First-principles data

According to Tersoff (force field), ordered Ge₀.₇₅Si₀.₂₅ (space group R3m) ([0001], [112̄0] shear strain component = +1.2%) has a ΔE vs. the undeformed cell of 0.517 meV atom⁻¹ and a shear stress of 0.628 GPa.
According to PBE+D3(BJ), AgZnN (space group P6₃/mmc) has an E_form of 0.48 eV atom⁻¹.
At the PET-MAD-S 1.6 (machine-learned potential) level, Au₃Zn₂ (space group R3̄m) shows an E_form of -0.06 eV atom⁻¹.
According to r2SCAN, ErCoAgB₂ (space group I4̄m2) (remark: doubtful: it includes the strain energy of another functional's geometry) has an E_form of 0.00 eV atom⁻¹.
According to MACE-MPA-0+D3(BJ) (machine-learned potential), MgYGaO₄ (space group I4mm) has an E_form of -2.67 eV atom⁻¹.
According to r2SCAN, InAuO (space group P4̄2m) (remark: without LO-TO splitting) has a maximum zone-center phonon frequency (no LO-TO splitting) of 559 cm⁻¹.
At the SevenNet-l3i5 (machine-learned potential) level, LuYAl2O6 (space group I-42m) shows a lowest Γ-point phonon frequency excluding acoustic modes (imaginary reported as negative) of -191.8 cm⁻¹.
At the PBEsol level, HfSnTe₄ (space group Imma) shows an E_form of -0.42 eV atom⁻¹.
According to RPBE, rock-salt hafnium mononitride (space group Fm3̄m) (uniaxially strained by -1% along [001]) has an electronic density of states near the Fermi level (within about 0.2 eV) of 0.312 states/eV per atom, an average vF of 10.68 10⁵ m/s, a ΔE vs. the undeformed cell of 1.734 meV atom⁻¹ and a uniaxial tensile stress (negative in compression) of -4.788 GPa.
At the PBEsol level, a 2D form of Hf₂TiSnS₈ (+1% in-plane uniaxial strain perpendicular to the shortest lattice vector) shows a calculated E_gap of 0.60 eV.
According to PET-MAD-S 1.6 (machine-learned potential), Ba₂LaTaO₆ (space group C2/m) (under biaxial strain of +2% in the (001) plane, other dimensions fixed) has a ΔE vs. the undeformed cell of 10.35 meV atom⁻¹ and a direction-averaged in-plane stress σip (positive for tension) of 4.928 GPa.
According to PBE0, ordered PbS₀.₇₅Se₀.₂₅ (space group R3̄m) (-1% isotropic strain within the (0001) plane) has a calculated Eg^dir of 1.211 eV.
As measured, InSe (γ, R3m) has a hole mass of 0.73 m_e (in the basal plane, photoluminescence). According to PBE+D3, β-indium(II) selenide (remark: doubtful: the gap is so narrow that the bands may be inverted) has a hole effective mass (harmonic mean over directions) of 0.102 m_0.
At the PBE level, LaPd₂Sb₂ (space group P4/nmm) shows a mean atomic volume of 23.4 Å³ per atom.
Measurements on CsH (Fm-3m) find a band gap of 4.4 eV (at zero pressure). At the HSE06@PBE level, B2 caesium hydride shows a calculated E_gap of 3.51 eV.
In experiments on NaNO2 (Imm2), the volume is 13.00 Å³/atom (30 K, diffraction). At the PBE level, NaNO2 (space group Imm2) shows a mean atomic volume of 14.0 Å³ per atom.